Calculated properties

At the PET-OMat-S (machine-learned potential) level, a neutral Bi self-interstitial (Biᵢ) in Sc₂PBi in R3m, rhombohedral (28-atom cell, from the pure elements) shows a defect formation energy of 1.2 eV.
At the LDA level, Al-site Ir (IrAl) in AlN (1 in 24) shows a total spin moment m_s of the cell of 2 μB.
According to PBEsol, Sr-site Ba (BaSr) in CoRuSrAs₂ in I4̄m2, tetragonal (1 in 5) has a substitution energy E_sub of 0.0 eV.
According to r2SCAN, a neutral Rh-on-Mg antisite in MgRh4Zn3 in R-3m (32-atom cell) (remark: doubtful: the result may have an error that comes from the set-up or the analysis) has an average displacement of first-nearest-neighbor atoms away from the defect site of -0.014 angstrom.
At the PBEsol level, Ni-site Pt (PtNi) in Zn₂NiSc₃ in C2/m, monoclinic (1 in 4) shows an electronic DOS in a window of about ±0.4 eV centered on the Fermi energy of 0.741 states/eV per atom.
At the HISS level, Sr-site Na (NaSr) (site 2 of 2) in GaRuSr₄O₈ in Cmmm, orthorhombic (25% Na) (remark: not the ground state; doubtful) shows a calculated width of the largest electronic gap close to E_F of 2.453 eV.
According to WC, Ca-site Sc (ScCa) in CaSrSi₄ in P3̄m1, trigonal (1 in 4) (remark: doubtful: it includes the strain energy of another functional's geometry) has a substitution energy E_sub of 0.3 eV.
At the BEEF-vdW level, the (010) surface of Sc5ZrP6 in C2/m (11.1 Å film) shows a work function φ of 4.2 eV.
At the LDA level, the neutral Se vacancy (VSe) (site 1 of 3) in CdSe in R3m, rhombohedral (24-atom cell, Se-rich) (remark: doubtful: it includes the strain energy of another functional's geometry) shows a defect formation energy of 3.3 eV.
At the MACE-MPA-0 (machine-learned potential) level, the (010) CoScP surface in Pnma, orthorhombic (7.4 Å film) shows a surface energy of 2.1 J/m².
According to r2SCAN, the neutral F vacancy (Vac_F) (next to 1 V) in VNiNa₂F₇ in Imma, orthorhombic (44-atom cell, from the pure elements) (remark: not the ground state) has a defect formation energy of 5.3 eV.
When GeI2 (P-3m1) is measured, the band gap is 2.59 eV (optical measurement). According to r2SCAN+rVV10, GeI₂ in P6₃mc, hexagonal has a calculated width of the largest electronic gap close to E_F of 2.189 eV and a calculated energy gap between occupied and unoccupied states of 2.189 eV.
According to SG4, the (11-20) surface of Y2BiTe in R-3m (4.4 Å film) has a calculated electronic band gap of 0.0 eV.
At the PBEsol level, the (001) Cu₅Pt₆As surface in Immm, orthorhombic (11.8 Å film) shows a surface energy of 2.2 J/m².
According to r2SCAN, the (001) CuP₂ surface in P2₁/c, monoclinic (6.9 Å film) has a surface energy of 1.4 J/m².
At the r2SCAN level, neutral Al on the Co site (AlCo) (site 1 of 2) in Al₂Co₂RhIrTi₂ in P4̄m2, tetragonal (32-atom cell, from the pure elements) shows a defect formation energy of 0.7 eV.
According to LDA, O-site Cl (ClO) in AgNCO in Cmcm, orthorhombic (8.33% Cl) (remark: doubtful) has a total spin moment m_s of the cell of 0.214 μB and a maximum spin magnetic moment on a single atom of 0.039 μB.
According to HSE06, N-site O (ON) (next to 3 Ca and 3 Zr) in TaZr₃Ca₄N₈ in R3̄m, rhombohedral (1 in 16) has a substitution energy E_sub of -2.5 eV.
At the r2SCAN level, the neutral Al vacancy (VAl) (site 1 of 7) in Al₇P₄As₃ in Cm, monoclinic (42-atom cell, from the pure elements) shows a defect formation energy of 5.0 eV.
When Ni3V (I4/mmm) is measured, the volume is 11.31 Å³/atom (diffraction). At the SevenNet-l3i5 (machine-learned potential) level, L12 Ni₃V in Pm3̄m, cubic shows an atomic volume of 11 Å^3/atom.
At the optB88-vdW level, Si-site Fe (FeSi) in tetragonal SiS₂ in I4̄2d, tetragonal (1 in 8) shows a calculated width of the largest electronic gap close to E_F of 1.539 eV and a calculated energy gap between occupied and unoccupied states of 0.358 eV.
At the r2SCAN+D3(BJ) level, the neutral As vacancy (VAs) (site 1 of 3) in Al₂In₄P₃As₃ in Pmm2, orthorhombic (24-atom cell, from the pure elements) shows a defect formation energy of 3.6 eV.
According to PET-OMat-S (machine-learned potential), Al₂Ga₂In₂P₃N₃ in Pmm2, orthorhombic has an alloy formation enthalpy from the Pmm2 parent compounds InGaAlN₃ and InGaAlP₃ of 200.7 meV/atom.
According to PET-OMat-S (machine-learned potential), Al-site Hg (HgAl) in AlAuTi in F4̄3m, cubic (1 in 8) has a substitution energy E_sub of 1.3 eV.
According to r2SCAN, the neutral B vacancy (VB) (site 2 of 2) in BaBS₃ in P1, triclinic (30-atom cell) has a calculated energy gap between occupied and unoccupied states of 0.581 eV.
At the DSH level, Ca-site Bi (BiCa) in Al₂Ca₂O₅ in Ima2, orthorhombic (1 in 8) shows a calculated width of the largest electronic gap close to E_F of 3.173 eV, a calculated energy gap between occupied and unoccupied states of 2.948 eV, a total spin moment m_s of the cell of 1 μB and a maximum spin magnetic moment on a single atom of 0.157 μB.
At the rVV10 level, the neutral Al vacancy (VAl) (next to 8 Al and 6 Cr) in Al₄Cr₃ in I4/mmm, tetragonal (35-atom cell, Cr-rich) (remark: doubtful: it includes the strain energy of another functional's geometry) shows a defect formation energy of 2.5 eV.
According to r2SCAN, N-site C (CN) (next to 3 Ga and 3 Sc) in Ga₂InSc₃N₆ in Pm, monoclinic (1 in 12) has a unit-cell parameter a of 4.534 angstrom, a b of 4.477 angstrom, a length of lattice vector c of 6.976 angstrom, a mean distance between the dopant and its 6 nearest neighbours of 2.239 angstrom and a ΔV_atom/V_atom of 1.237 %.
According to HSE06, the (11-20) surface of CaZrO3 in R3c (8.4 Å film) (remark: doubtful: it includes the strain energy of another functional's geometry) has a surface energy of 1.3 J/m².
At the HSE06 level, the (100) surface of TaVO5 in P4/n (13.6 Å film) shows a calculated direct band gap of 3.243 eV.
According to MS0, PrTeCl in P4/nmm, tetragonal has a calculated electronic band gap of 0.0 eV.
At the PBEsol level, the (311) fluorite-type Al₂Pt surface in Fm3̄m, cubic (10.7 Å film) shows a work function φ of 4.4 eV.